PET-MAD-S 1.6 (machine-learned potential) run on Ta3VS10 (P-4) finished: elastic modulus C44 = 24.37 GPa, Poisson's ratio (Voigt–Reuss–Hill average) = 0.217, polycrystalline longitudinal sound velocity = 3.579 km/s, shear sound speed (polycrystalline) = 2.151 km/s, Debye characteristic temperature from elastic data = 249.1 K
DFT-PBEsol run on Cu2AuGa (Fm-3m) finished: formation enthalpy = -0.09 eV per atom
LAK run on Cr2O3 (R-3c), +1% biaxial strain in the (0001) plane finished: maximum site-projected spin moment = 2.779 μ_B; vs measured: unstrained Cr2O3 (R-3c): ordered moment = 2.8 μB (for Cr, 4.2 K)
DFT (LDA) run on CsBiF6 (R-3) finished: average volume per atom = 16.5 A^3/atom; vs measured: volume = 18.78 Å³/atom (diffraction)
DFT-PBEsol run on SrCa3F8 (Pm-3m), +3% uniaxial strain along [111], other dimensions held finished: lowest optical-branch frequency at the BZ center (negative for an imaginary mode) = 94.07 cm^-1, relative permittivity ε_r (electronic contribution, averaged over directions) = 2.288, mean long-wavelength refractive index = 1.512, birefringence (n_e − n_o) = -0.005
PET-OMAD-S (machine-learned potential) run on ordered Si2.5Ge0.5Sb4 (Pm) finished: lowest optical-branch frequency at the BZ center (negative for an imaginary mode) = -32.18 cm^-1
DFT-PBEsol run on Ta2W3C2N3 (P3m1), +1% (0001) biaxial strain, out-of-plane dimension fixed finished: DOS near E_F (about ±0.2 eV) = 0.172 states/eV per atom, E_strain = 5.700 meV/atom, mean in-plane normal stress in the tension-positive convention = 8.833 GPa
DFT-PBEsol run on ordered In0.4Ga0.6N (C2), -2% [010] uniaxial strain finished: maximum distance from Ga to its first-shell neighbors = 1.968 Å
DFT (LDA) run on ordered Sn0.5Ge1.5SiN4 (Pm), biaxial ε_∥ = +0.5%, (001) plane finished: effective mass of electrons = 0.33 m_0
DFT-PBEsol run on Si2CGe (I-42d), biaxial ε_∥ = -0.75%, (100) plane finished: E_strain = 1.469 meV/atom, mean in-plane normal stress in the tension-positive convention = -1.908 GPa
r2SCAN+rVV10 run on LiCaHfNbO6 (F-43m) finished: calculated energy gap = 3.04 eV
DFT-PBE run on TaNb3P4 (Pm) finished: average volume per atom = 17.2 A^3/atom
DFT-PBE run on Pb3ZrTi2O9 (P4mm) finished: elastic modulus C13 = 51.28 GPa, elastic modulus C33 = 37.62 GPa, elastic modulus C44 = 27.22 GPa
DFT-PBEsol run on rock-salt TbN finished: average Fermi velocity = 1.717 10⁵ m/s, maximum site-projected spin moment = 6.313 μ_B; vs measured: ordered moment = 7 μB (powder, for Tb, neutron diffraction)
LAK run on Ir3Te5Se (Cm), biaxial ε_∥ = -0.8%, (010) plane finished: calculated energy gap = 0.00 eV
DFT-r2SCAN run on KLaRuO4 (I4mm) finished: formation enthalpy = -2.16 eV per atom
DFT-PBE run on K3RbSeO4 (R3m) (remark: doubtful) finished: effective mass of electrons = 2.53 m_0
DFT-PBEsol run on Zn2SnSe2Te (Imm2) finished: average volume per atom = 22.3 A^3/atom
DFT-PBE run on HfZr4N5 (R-3m), +3% uniaxial strain along [0001], other dimensions held finished: DOS near E_F (about ±0.2 eV) = 0.352 states/eV per atom, uniaxial stress (tension positive) = 11.60 GPa
DFT-PBE run on PbSi2C3 (P3m1) finished: density = 6.370 g cm⁻³, avg. NN distance r_NN = 1.940 Å, lattice constant a = 3.307 Å, unit-cell parameter c = 16.49 Å, average Pb-site bond length (4 nearest neighbors) = 2.199 Å
EAM (force field) run on CoAuAl6 (P-6m2) (remark: without LO-TO splitting) finished: top zone-centre optical mode = 271 cm^-1
PBE+U run on GdCu4Al8 (I4/mmm) finished: maximum site-projected spin moment = 6.930 μ_B
DFT-PBEsol run on MnFeCo3Ni3 (R-3m), biaxial ε_∥ = -0.75%, (0001) plane finished: average volume per atom = 10.5 A^3/atom
MACE-MPA-0 (machine-learned potential) run on Ca3GeS (Pnma) finished: average volume per atom = 28.4 A^3/atom
DFT-PBEsol run on AuSn3 (Fm-3m) finished: DOS near E_F (about ±0.2 eV) = 0.457 states/eV per atom
DFT-PBEsol run on Ga2NP (P3m1) finished: lattice constant a = 3.504 Å, unit-cell parameter c = 5.845 Å, density = 4.929 g cm⁻³, avg. NN distance r_NN = 2.065 Å
DFT-r2SCAN run on beta-Zr2N2S, shear strain of +2.25% between the [1-100] and [11-20] directions finished: effective mass of electrons = 0.43 m_0
r2SCAN+rVV10 run on θ-TaN finished: formation enthalpy = -1.43 eV per atom; vs measured: TaN (phase not stated): formation enthalpy = -58.2 kcal/mol, or -1.26 eV/atom (298 K)
PET-MAD-S 1.6 (machine-learned potential) run on InGaPSb (Pmm2) finished: formation enthalpy = -0.26 eV per atom
DFT-PBE run on In3Li5O4 (P2) finished: calculated energy gap = 0.00 eV
DFT-PBEsol run on SnO2, nanosheet, in the PtO2 lattice finished: E_vac − E_CBM = 5.40 eV
DFT-PBEsol run on Hf3Ge3N8 (R3) finished: calculated energy gap = 2.25 eV